First-principles data

At the HSE12s level, InPO₄ [I4̄, No. 82] shows a calculated bandgap of 5.62 eV. Experimentally, InPO4 (orthorhombic, Cmcm) has a band gap of 4.5 eV.

At the DFT (LDA) level, TaTiSi₄ [Amm2, No. 38] shows an average DOS within approximately ±0.2 eV of the Fermi level of 0.457 states/eV per atom.

According to vdW-DF-cx, KAu [Fm3̄m, No. 225] has an atomic volume of 36.5 Å3/atom.

According to MACE-MPA-0 (machine-learned potential), V₂MoCu [P4/mmm, No. 123] has an atomic volume of 13.5 Å3/atom.

According to sX-LDA, r-BN [R3m] has a calculated bandgap of 5.01 eV. In the lab, BN (R3m) shows an optical gap of 5.95 eV (3-layer polytype, 8 K, micro-photoluminescence).

At the DFT-HSE06 level, Ge5Si [P3m1] (+1.6% uniaxial strain along [0001], other dimensions held) shows a calculated bandgap of 0.89 eV.

At the DFT-HSE06 level, Sn₃Si [Pmma, No. 51] shows an atomic volume of 30.9 Å3/atom.

According to r2SCAN+SOC, TaVC [P31m, No. 157] has a calculated bandgap of 0.00 eV.

At the DFT-PBEsol level, Cu₂MgSiO₄ [C2/m, No. 12] shows a conduction-band effective mass of 0.51 mₑ.

According to MS0, YScIn₂N₄ [I4̄m2, No. 119] ((001) in-plane biaxial strain of +1.5%) has an E_strain of 3.997 meV atom⁻¹ and a mean in-plane stress σ∥ (positive = tensile) of 3.881 GPa.

At the DFT-HSE06 level, InAl7N8 [P3m1] shows a calculated lowest direct bandgap of 2.614 eV.

At the DFT-HSE06 level, Sc₂ZrInN [P4/mmm, No. 123] shows an average DOS within approximately ±0.4 eV of the Fermi level of 0.428 states/eV per atom and a frequency of the highest optical mode at Γ in the computed cell of 513.9 cm-1.

According to DFT-r2SCAN, Si₄C₃Ge [P4̄3m, No. 215] (under an applied pressure of 8 GPa) has an atomic volume of 12.1 Å3/atom.

At the DFT-r2SCAN level, rhombohedral Ni₃C ((101̄0) in-plane biaxial strain of +2%) (remark: without LO-TO splitting) shows a highest-frequency Γ mode without LO–TO splitting of 685 cm-1.

At the MACE-MPA-0 (machine-learned potential) level, CoPtCu₁₀ [C2/m, No. 12] (remark: without LO-TO splitting) shows a highest-frequency Γ mode without LO–TO splitting of 240 cm-1.

According to GAM, Rb4AuBr3 [Cmmm] (remark: without LO-TO splitting) has a highest-frequency Γ mode without LO–TO splitting of 89 cm-1.